Calculated properties

| compound | space group | system | experimental value | theory | remark | result |
|---|---|---|---|---|---|---|
| epsilon-HfH2 | I4/mmm | - | - | PBE | without LO-TO splitting | highest-frequency Γ mode without LO–TO splitting 1374 cm-1 |
| LiCo$_7$O$_8$ | #166 | - | - | PW91 | doubtful | electronic density of states near the Fermi level (within about 0.4 eV) 1.199 states/eV per atom; spin polarization P close to the Fermi level -9.03 % |
| W3MoS8 | Imm2 | -2% biaxial strain in the (010) plane | - | PET-OMat-S+D3(BJ) (machine-learned potential) | - | strain-induced change in total energy 12.11 meV atom⁻¹; average in-plane stress (σ$_{xx}$ + σ$_{yy}$)/2 (tensile > 0) -5.704 GPa |
| NaCl-type sodium iodide | - | external pressure of 1.5 GPa | NaI (Fm-3m) at ambient pressure: volume = 33.90 Å³/atom (diffraction) | r²SCAN | - | average volume per atom 31.1 Å³ per atom |
| Au | Im-3m | - | Au (Fm-3m): volume = 16.96 Å³/atom (diffraction) | PBEsol | - | average volume per atom 17.0 Å³ per atom |
| nitrate of potash | #155 | - | - | PBE | - | relative energy vs. the Pnma polymorph 24.47 meV atom⁻¹ |
| Zr2Te2SeS | P3m1 | - | - | PBE+D3(BJ) | - | theoretical density 5.873 g/cm^3; ⟨d$_{NN}$⟩ 2.708 Å; lattice parameter a 3.776 Å; unit-cell parameter c 12.57 Å; ⟨d$_{NN}$⟩ (Zr site, 6-fold coordination) 2.757 Å |
| 6H-ZnS | P63mc | +0.8% biaxial strain in the (0001) plane | unstrained ZnS (8-layer polytype, P63mc): volume = 19.71 Å³/atom (diffraction) | Stillinger-Weber (force field) | - | average volume per atom 19.9 Å³ per atom |
| Na$_2$CdSnTe$_4$ | #121 | - | - | PBEsol | doubtful: the gap is so narrow that the bands may be inverted | effective mass of electrons 0.21 m_e |
| CoRuNi2 | C2/m | - | - | r²SCAN | - | magnetization M 1.05 μB/atom |
| AlBN2 | P3m1 | - | - | PBE | - | K$_0$ 244 GPa |
| Mg5ZnO6 | C2/m | - | - | PBEsol | - | shortest center-to-vertex distance in the O coordination polyhedron 2.091 Å; largest O–ligand distance in the first coordination shell 2.133 Å |
| ordered Sc$_{0.5}$Ga$_{0.5}$N | #12 | - | - | PBE | - | effective mass of electrons 0.42 m_e |
| ordered Mg$_{0.2}$Cd$_{0.8}$S | #160 | - | - | MACE-MPA-0 (machine-learned potential) | - | K$_0$ 52 GPa |
| Nb$_3$CrN$_4$ | #44 | external pressure of 3 GPa | - | optB88-vdW | - | total density of states (TDOS) at E$_F$ 0.357 states/eV per atom |
| PbGe$_9$ | #44 | - | - | PBEsol+SOC | - | calculated energy gap 0.00 eV |